Crystal  Symmetry  Theory  Remark  Result  expt.
InLaF$_{6}$  Fm$\bar{3}$m  HSE  -  calculated lowest direct bandgap 8.37 eV; calculated band-gap energy (incl. SOC) 8.08 eV  -
CdCu$_{2}$GeTe$_{4}$  I$\bar{4}$2m  HSE  -  calculated lowest direct bandgap 0.74 eV; calculated band-gap energy (incl. SOC) 0.46 eV; calculated minimum direct band gap with spin-orbit coupling 0.49 eV  -
BaVBF$_{10}$  Pnma  HSE  -  calculated lowest direct bandgap 4.81 eV; calculated band-gap energy (incl. SOC) 4.80 eV  -
Ti$_{2}$NpNa$_{3}$S$_{6}$  C2/m  HSE  -  calculated lowest direct bandgap 0.92 eV  -
KCm(NH$_{2}$)$_{4}$  C2/c  HSE  -  calculated lowest direct bandgap 3.87 eV; calculated band-gap energy (incl. SOC) 3.49 eV  -
sodium thiocyanate  Pnma  HSE  -  calculated lowest direct bandgap 5.44 eV; calculated band-gap energy (incl. SOC) 5.34 eV  -
clerite (MnSb$_{2}$S$_{4}$)  -  HSE  -  calculated lowest direct bandgap 1.80 eV; calculated band-gap energy (incl. SOC) 1.61 eV  MnSb2S4 (phase not stated): band gap = 1.0 eV (600 to 750 K, thermal gap, electrical conductivity)
KCu2(SO4)2(OH)·H2O  Cm  HSE  -  calculated lowest direct bandgap 4.22 eV  -
HfCe$_{2}$Se$_{5}$  Pnma  HSE  -  calculated lowest direct bandgap 1.33 eV  -
C31H41ClCuN5O  P1  r2SCAN+rVV10  -  calculated lowest direct bandgap 1.85 eV  -
UTl$_{2}$Se$_{2}$S$_{2}$  Immm  HSE  -  calculated lowest direct bandgap 0.96 eV; calculated band-gap energy (incl. SOC) 0.46 eV; calculated minimum direct band gap with spin-orbit coupling 0.75 eV  -
Tm$_{2}$SmRb$_{3}$S$_{6}$  C2/m  r2SCAN+rVV10  4f levels left out  calculated lowest direct bandgap 2.98 eV  -
AsP  C2/m  HSE  -  calculated lowest direct bandgap 0.43 eV; calculated band-gap energy (incl. SOC) 0.42 eV; calculated minimum direct band gap with spin-orbit coupling 0.42 eV  AsP (alloy, Cmce): band gap = 0.23 eV (FTIR absorption)
double perovskite strontium aluminum tantalate  -  HSE  -  calculated lowest direct bandgap 5.23 eV; calculated band-gap energy (incl. SOC) 5.13 eV; calculated minimum direct band gap with spin-orbit coupling 5.13 eV  -
BaPbGeS4  P21/m  HSE  -  calculated lowest direct bandgap 3.21 eV; calculated band-gap energy (incl. SOC) 2.96 eV; calculated minimum direct band gap with spin-orbit coupling 3.01 eV  -
TiFeKS$_{3}$  Cmcm  HSE  -  calculated lowest direct bandgap 1.07 eV  -